Simulation summary

At the r²SCAN level, ScYN2 (P4/nmm) ((2,2) superlattice) shows a formation energy of -2.06 eV per atom.
According to PET-OMat-S (machine-learned potential), SnFe4Mn2Si (P4/mmm) ((1,1) superlattice) has a volume of 12.1 Å³ per atom.
According to r²SCAN, Cr2B (I4/mcm) has a formation energy of -0.22 eV per atom.
According to PET-OMat-S (machine-learned potential), WB4 (Immm) has a shear modulus (Hill average) of 197.3 GPa, a Young's modulus (Hill average) of 475.4 GPa, a highest zone-centre vibration of the computed cell of 847.0 cm⁻¹, a Poisson's ratio (Hill average) of 0.205, a longitudinal speed of sound in a polycrystal of 7.782 km/s and a transverse speed of sound in a polycrystal of 4.740 km/s.
According to r²SCAN, PdVTa (P21/m) ((2,2) superlattice) has a formation energy of -0.20 eV per atom.
At the GGA-PBEsol level, Ni3Mo (P4/mmm) (remark: doubtful) shows a spin polarisation near the Fermi level of -12.76 % and a largest spin moment on one atom of 0.207 μB.
At the r²SCAN level, MnTe (Fm-3m) (remark: not the ground state; doubtful: it includes the strain energy of another functional's geometry) shows a formation energy of -0.40 eV per atom. When MnTe (P63/mmc) is measured, the formation enthalpy is -109 kJ/mol (at 298 K, from electromotive forces at 300–450 K).
At the SCAN+rVV10 level, Ta5Nb5Ru2 (P2/c) (2 + 2 superlattice) (remark: doubtful: it includes the strain energy of another functional's geometry) shows a formation energy of -0.22 eV per atom.
At the HSE level, PbS2 (Pnnm) shows a median energy of the optical transitions of 4.902 eV.
At the GGA-PBEsol level, Lu4Sb2BiAs (R-3m) ((1,1) superlattice) shows a density of states within about 0.4 eV of the Fermi level of 0.184 states/eV per atom.
According to SevenNet-l3i5 (machine-learned potential), CsCN (R3m) has a formation energy of -0.30 eV per atom. Experimentally, CsCN (Pm-3m) has a formation enthalpy of -121 kJ/mol (298.15 K).
According to r²SCAN, YScTa2Ir4Sb4 (Pm) (1 + 1 superlattice) (remark: doubtful: the result may have an error that comes from the set-up or the analysis) has a hole mass (harmonic mean over directions) of 0.680 m_e.
At the SevenNet-0 (machine-learned potential) level, GaAg2RuSc4 (R-3m) shows a bulk modulus of 79 GPa.
At the WC level, NiAs-type SnIr shows a volume of 19.2 Å³ per atom. Measurements on SnIr (P63/mmc) find a volume of 19.05 Å³/atom (diffraction).
At the HSE level, SnZnTi6 (P4/mmm) ((1,1) superlattice) (remark: doubtful: it includes the strain energy of another functional's geometry) shows a formation energy of -0.15 eV per atom.
According to HSE12, CdZnCa2P2 (Cm) ((1,1) superlattice) has a median energy of the optical transitions of 4.242 eV.